## α-BaZn2As2 (space group Pnma)
DFT-PBE results
atomic volume: 23.7 Å3/atom
experiment: volume = 23.19 Å³/atom (diffraction)